Computed values

Q: What does PET-OMat-S (machine-learned potential) give for hcp Re [P6₃/mmc, #194] (ε_[1-100] = -1.6%, uniaxial) (remark: without LO-TO splitting)?
A: The highest-frequency Γ mode without LO–TO splitting is 114 cm⁻¹.

Task: estimate the vdW-DF-C09 result for LiFeNbO₄ [Imma, #74] (sheared by +1.5% between the [100] and [010] axes).
Answer: maximum site-projected spin moment 3.583 Bohr magnetons

Task: estimate the PBE result for Pb3HfZrSnO9 [P3m1] (remark: doubtful: it includes the strain energy of another functional's geometry).
Answer: formation energy from the elements -2.1 eV per atom

Task: estimate the r2SCAN+rVV10 result for SnHfO₃ [R-3, #148] (+1.5% (0001) biaxial strain).
Answer: V/N 17 A^3/atom

Task: estimate the PBEsol result for Au₂Ag₃Zn₃ [P4mm, #99].
Answer: calculated VBM–CBM gap 0.0 eV

Task: estimate the LDA result for Ti3SnO4 [Imm2] (remark: doubtful: it includes the strain energy of another functional's geometry).
Answer: formation energy from the elements -2.6 eV per atom

Q: What does PBE+D2 give for Al₄TeSe₂S [P3m1, #156] (+1.5% (0001) biaxial strain)?
A: The V/N is 26 A^3/atom.

Task: estimate the EAM (force field) result for Co₂Cu₃ [R-3m, #166].
Answer: bulk elastic modulus 140 GPa

Q: What does LDA give for GaS [I4/mcm, #140]?
A: The theoretical density is 4.390 g/cm³, the mean NN distance is 2.447 Å, the length of lattice vector a is 7.227 Å, the unit-cell edge length c is 5.896 Å and the first-shell ⟨d⟩ at the Ga site is 2.998 Å.
As measured, GaS (P63/mmc) has a density of 3.86 g/cm³ (298 K).

Task: estimate the SevenNet-l3i5+D3(BJ) (machine-learned potential) result for Pb₂ScVO₆ [Amm2, #38].
Answer: lowest q = 0 optical phonon frequency ν_opt (minus sign if imaginary) 41.37 cm⁻¹

Q: What does PBEsol give for YScAlN3 [Cm] (remark: doubtful)?
A: The average electron effective mass is 0.29 mₑ.

Task: estimate the r2SCAN+D3(BJ) result for GaAl₂BN₄ [Pmm2, #25].
Answer: direction-averaged hole mass mh (harmonic mean) 1.797 mₑ

Q: What does HSE06@PBE give for PbZrO₃ [Amm2, #38] (-1.6% (001) biaxial strain)?
A: The calculated direct band gap is 3.980 eV.

Q: What does PBEsol give for B₂NP [P3m1, #156] (ε_[0001] = +3%, uniaxial)?
A: The lowest q = 0 optical phonon frequency ν_opt (minus sign if imaginary) is 278.8 cm⁻¹.

Q: What does PBEsol give for cuprite Cu₂O (ε_[111] = +1.5%, uniaxial)?
A: The length of lattice vector a is 4.249 Å, the theoretical density is 6.197 g/cm³, the mean NN distance is 1.840 Å, the minimum first-shell coordination distance d_min of O is 1.840 Å, the longest O bond length in the first coordination shell is 1.841 Å and the average transverse strain is -0.749 %.
When unstrained Cu2O (Pn-3m) is measured, a = 4.27 Å. When unstrained Cu2O (cubic, Pn-3m) is measured, the density is 6 g/cm³.

Q: What does PBE give for RbTlBi₂O₄ [C2, #5] (ε_[100] = +1%, uniaxial)?
A: The strain energy per atom is 0.176 meV atom⁻¹ and the uniaxial stress (+ tensile, − compressive) is 0.244 GPa.

Q: What does PBE give for SnGeO4 [P21/c]?
A: The calculated VBM–CBM gap is 1.0 eV.

Q: What does PBEsol give for Te5Se7 [P1] (+2% biaxial strain in the (001) plane)?
A: The V/N is 28 A^3/atom.

Q: What does PBE give for CdHg2Te3 [C2] (+1.5% uniaxial strain along [100]) (remark: doubtful)?
A: The average electronic part of the relative permittivity is 11.96 and the isotropically averaged refractive index n(λ → ∞) is 3.458.

Task: estimate the LDA (VWN) result for Pb2SSe [P4/nmm].
Answer: calculated direct band gap 0.343 eV
In the lab, PbS0.5Se0.5 (alloy, Fm-3m) shows a band gap of 0.33 eV (300 K).

Task: estimate the PBEsol result for Mn₂ReCSn [P4/mmm, #123].
Answer: net magnetization 0.5 μB per atom

Task: estimate the PBEsol+U result for TiVO₄ [Cm, #8] (+1.2% (010) biaxial strain).
Answer: maximum site-projected spin moment 1.045 Bohr magnetons

Task: estimate the r2SCAN+rVV10 result for CdBiO2Cl [P21/m].
Answer: calculated VBM–CBM gap 3.4 eV

Task: estimate the PBE+U result for Ag₂CoGe₂O₆ [Fdd2, #43].
Answer: maximum site-projected spin moment 2.680 Bohr magnetons

Q: What does MACE-MPA-0 (machine-learned potential) give for Ti3Co3Ge2Si [P-62m]?
A: The formation energy from the elements is -0.7 eV per atom.

Q: What does PBEsol give for Sr₄RhSbO₈ [C2/m, #12] (ε_[010] = +2.25%, uniaxial)?
A: The strain energy per atom is 4.772 meV atom⁻¹ and the uniaxial stress (+ tensile, − compressive) is 4.648 GPa.

Q: What does PBEsol give for InGa2N3 [Cm]?
A: The length of lattice vector a is 14.34 Å, the unit-cell edge length b is 3.282 Å, the unit-cell edge length c is 6.614 Å, the theoretical density is 6.494 g/cm³, the mean NN distance is 1.977 Å and the angle β between the conventional lattice vectors a and c is 103.2 deg.

Task: estimate the SCAN result for Ba₂ZrTiO₆ [Fm-3m, #225] (+1.5% (001) biaxial strain) (remark: doubtful).
Answer: direction-averaged hole mass mh (harmonic mean) 1.270 mₑ

Task: estimate the PBE result for Ti₂PtNiSi₄ [Pm, #6] (-0.5% (010) biaxial strain).
Answer: length of lattice vector a 5.891 Å, unit-cell edge length b 2.983 Å, unit-cell edge length c 6.605 Å, theoretical density 6.607 g/cm³, mean NN distance 2.448 Å and minimum first-shell coordination distance d_min of Si 2.375 Å

Q: What does GFN1-xTB (tight binding) give for ordered Ga₀.₇₅Al₀.₂₅N [P3m1, #156] (+0.5% (0001) biaxial strain)?
A: The strain energy per atom is 0.422 meV atom⁻¹ and the mean in-plane normal stress in the tension-positive convention is 1.044 GPa.

Task: estimate the HSE06@PBE result for ordered Sn₀.₆₂₅Ge₀.₃₇₅O [Imm2, #44] (+2.25% biaxial strain in (001), no Poisson relaxation).
Answer: calculated VBM–CBM gap 1.2 eV

Task: estimate the PBEsol result for a sheet of ZrSe2.
Answer: EA 5.2 eV